First-principles data

Calculations on the (111) Be8Ge8BiP15 surface (space group P1) with r²SCAN (remark: may be polar) yield a surface energy of 1.12 J/m².
With r²SCAN+rVV10, we obtain for CsNdTe2 (space group R-3m) (remark: 4f moments left out) a magnetic moment of 0.00 μB per atom.
With r²SCAN, we obtain for Na3Ga3As4O12 (space group F-43c) a shear modulus of 15 GPa and a Young's modulus of 41 GPa.
With r²SCAN, we obtain for Rb5Ti12N18 (space group P2/m) a formation energy of -1.37 eV per atom.
Calculations on Ta2PtSe6 (space group Cc) with r²SCAN+rVV10 yield a density of 8.24 g/cm³, an energy above competing phases of 14 meV/atom, a cohesive energy of 5.10 eV/atom and a states at Fermi level of 0.15 per eV per atom.
With r²SCAN, we obtain for the (100) surface of Y2Ir2Zn (space group Immm) (remark: on (100), C next to Y, H to Ir and Y) a barrier to splitting gaseous CH4 in r2SCAN of 0.83 eV, a barrier to splitting adsorbed CH4 in r2SCAN of 0.97 eV and a transition-state energy for splitting CH4 in r2SCAN of 0.83 eV.
With r²SCAN, we obtain for BaCu2GeSe2S2 (space group P3_121) a bulk modulus of 55 GPa.
Calculations on Al35VN36 (space group P3m1) with r²SCAN (remark: the magnetic order is undecided) yield a largest atomic moment of 1.46 μB, a magnetisation of 0.03 T and a lead of parallel spins over the best other order of 0.0 meV per magnetic atom.
With r²SCAN, we obtain for the (001) Hf8C2O surface (space group C2/m) a work function of 4.00 eV.
Calculations on Ni6Sn5 (space group C2/c) with r²SCAN yield a formation energy of -0.23 eV per atom.
With HSEsol, we obtain for Cu16Zn7InSn8NTe7Se24 (space group Cm) a magnetic moment of 0.00 μB per atom.
Calculations on Ho2MgGeO6 (space group P2_1/c) with HSE06, of the electrons alone, at long wavelengths yield a birefringence of 0.035 and a refractive index of 1.938.
With r²SCAN, we obtain for Zn2GaPN4 (space group I-4) a volume of 10.6 Å³ per atom.
With r²SCAN, we obtain for Ba2Sr2HfZr3O12 (space group P2_1) a bulk modulus of 159 GPa.
Calculations on Hg3Ge23 (space group Pm-3n) with r²SCAN+rVV10 yield a density of 6.37 g/cm³ and a cohesive energy of 3.64 eV/atom.
Calculations on LiCuCdSiSe2S2 (space group C2) with r²SCAN+rVV10 yield a shear modulus of 22 GPa and a Young's modulus of 57 GPa.
Calculations on Tl2Mg7Zn15Te24 (space group P1) with HSEsol yield a calculated band gap of 0.81 eV.
Calculations on PtSnS (space group Pca2_1) with r²SCAN+rVV10 yield a formation energy of -0.68 eV per atom.
Calculations on HgCd3In8Se16 (space group P-4m2) with r²SCAN+rVV10 yield a magnetic moment of 0.00 μB per atom.
Calculations on the (110) vanadium diantimonide surface (space group I4/mcm) (slab: large) with RPBE yield an adsorption energy of H by RPBE of -0.42 eV.
Calculations on LiMg23MnMo7N32 (space group Cm) with r²SCANh yield a formation energy of -0.91 eV per atom.
With r²SCAN+rVV10, we obtain for the (130) HfBi2 surface (space group Pnnm) a work function of 4.40 eV.
With r²SCAN, we obtain for LaW2O7 (space group I4/mmm) a magnetic moment of 0.00 μB per atom.
Calculations on Sc2Ti3B2C4 (space group P6_3/mmc) with r²SCAN yield a calculated band gap of 0.00 eV.
With r²SCAN, we obtain for Ni8GeSi7 (space group P-1) a density of 6.35 g/cm³, an energy above competing phases of 12 meV/atom, a cohesive energy of 5.06 eV/atom and a states at Fermi level of 0.26 per eV per atom.
With HSE06, we obtain for KTaO3 (space group Pm-3m) a calculated band gap of 3.59 eV. Measurements on it find a band gap of 3.6 eV (n-type).
With r²SCAN+U+rVV10, we obtain for orthorhombic copper metagermanate a volume of 11.6 Å³ per atom. When it is measured, the volume is 11.98 Å³/atom (diffraction).
With r²SCAN+U, we obtain for Ba5V5O14 (space group P-3m1) (remark: the magnetic order is undecided) a largest atomic moment of 1.81 μB, a magnetisation of 0.23 T and a lead of parallel spins over the best other order of 0.0 meV per magnetic atom.
Calculations on CsRbSc4Hf6N12 (space group P2/m) with r²SCAN yield a formation energy of -1.82 eV per atom.
With r²SCAN, we obtain for ZnBeSi2N4 (space group Pna2_1) a volume of 9.3 Å³ per atom.
Calculations on Sr4IrO6 (space group R-3c) with r²SCAN+rVV10 yield a formation energy of -2.56 eV per atom.
With HSE06, we obtain for Ag2GeTe3 (space group Cc) a calculated least direct gap of 1.37 eV and a calculated band gap with spin-orbit coupling of 1.00 eV. When Ag2GeTe3 (phase not stated) is measured, the band gap is 0.25 eV (existence of the compound disputed).